Au2MnAl (Fm-3m) / r2SCAN / rigidity modulus: 25.1 GPa / tensile modulus: 70.9 GPa / lateral contraction ratio ν: 0.41 / ρ: 12.3 g/cm³ / bulk modulus: 134 GPa / universal elastic anisotropy (A_U): 8.1
Ca4NTe2 (I4/mmm) / r²SCAN+rVV10 / rigidity modulus: 24.7 GPa / tensile modulus: 63.4 GPa / lateral contraction ratio ν: 0.28 / ρ: 3.98 g/cm³ / bulk modulus: 48.1 GPa / universal elastic anisotropy (A_U): 0.65
chromium orthoniobate (#109) / r²SCAN+U / rigidity modulus: 107 GPa / tensile modulus: 277 GPa / lateral contraction ratio ν: 0.29 / ρ: 5.30 g/cm³ / bulk modulus: 222 GPa / universal elastic anisotropy (A_U): 1.6; vs experiment: CrNbO4 (alloy, P42/mnm): bulk modulus = 180 GPa; CrNbO4 (alloy, P42/mnm): shear modulus = 100 GPa, Young's modulus = 253 GPa
NaTlF4 (P3121) / r2SCAN / rigidity modulus: 26.8 GPa / tensile modulus: 70.8 GPa / lateral contraction ratio ν: 0.32 / ρ: 6.34 g/cm³ / bulk modulus: 66.1 GPa / universal elastic anisotropy (A_U): 0.96
LaNiGaAl (R3m) / r2SCAN / rigidity modulus: 48.3 GPa / tensile modulus: 122 GPa / lateral contraction ratio ν: 0.26 / ρ: 6.02 g/cm³ / bulk modulus: 83.6 GPa / universal elastic anisotropy (A_U): 0.84
In1 La1 Mg1 Sn1 (#47) / r2SCAN / rigidity modulus: 32.3 GPa / tensile modulus: 80.4 GPa / lateral contraction ratio ν: 0.24 / ρ: 6.13 g/cm³ / bulk modulus: 51.7 GPa / universal elastic anisotropy (A_U): 0.11
CuAsS (R-3m) / r²SCAN+rVV10 / rigidity modulus: 21.5 GPa / tensile modulus: 55.8 GPa / lateral contraction ratio ν: 0.30 / ρ: 5.07 g/cm³ / bulk modulus: 39.5 GPa / universal elastic anisotropy (A_U): 1.6; vs experiment: CuAsS (lautite, Pna21): density = 4.9 g/cm³ (measured)
Ag2 Fe1 Ge1 S4 (#121) / r2SCAN / rigidity modulus: 19.8 GPa / tensile modulus: 53.9 GPa / lateral contraction ratio ν: 0.36 / ρ: 4.59 g/cm³ / bulk modulus: 65.0 GPa / universal elastic anisotropy (A_U): 0.87
La2Rh3AuGe4 (P-4m2) / r2SCAN / rigidity modulus: 24.0 GPa / tensile modulus: 67.7 GPa / lateral contraction ratio ν: 0.41 / ρ: 9.29 g/cm³ / bulk modulus: 129 GPa / universal elastic anisotropy (A_U): 11
Bi5 Cu2 Rb3 S10 (#58) / r²SCAN+rVV10 / rigidity modulus: 21.3 GPa / tensile modulus: 53.9 GPa / lateral contraction ratio ν: 0.26 / ρ: 5.56 g/cm³ / bulk modulus: 37.4 GPa / universal elastic anisotropy (A_U): 0.35
Ga2Se2S (Imm2) / r²SCAN+rVV10 / rigidity modulus: 24.3 GPa / tensile modulus: 60.1 GPa / lateral contraction ratio ν: 0.24 / ρ: 4.62 g/cm³ / bulk modulus: 36.9 GPa / universal elastic anisotropy (A_U): 1.3
As4 O9 Y2 (#2) / r2SCAN / rigidity modulus: 29.3 GPa / tensile modulus: 71.2 GPa / lateral contraction ratio ν: 0.22 / ρ: 4.65 g/cm³ / bulk modulus: 34.8 GPa / universal elastic anisotropy (A_U): 1.9
Hf1 Mg1 Rh4 Zn2 (#123) / r2SCAN / rigidity modulus: 79.0 GPa / tensile modulus: 206 GPa / lateral contraction ratio ν: 0.31 / ρ: 10.7 g/cm³ / bulk modulus: 177 GPa / universal elastic anisotropy (A_U): 0.25
As1 Pt1 Sc1 (#216) / r2SCAN / rigidity modulus: 50.6 GPa / tensile modulus: 134 GPa / lateral contraction ratio ν: 0.33 / ρ: 9.08 g/cm³ / bulk modulus: 130 GPa / universal elastic anisotropy (A_U): 0.41
Co2 Pd1 (#62) / r2SCAN / rigidity modulus: 58.6 GPa / tensile modulus: 160 GPa / lateral contraction ratio ν: 0.36 / ρ: 10.1 g/cm³ / bulk modulus: 192 GPa / universal elastic anisotropy (A_U): 0.59
TlEr2Cu3S5 (Cmcm) / r2SCAN / rigidity modulus: 34.8 GPa / tensile modulus: 88.6 GPa / lateral contraction ratio ν: 0.27 / ρ: 6.77 g/cm³ / bulk modulus: 65.0 GPa / universal elastic anisotropy (A_U): 0.28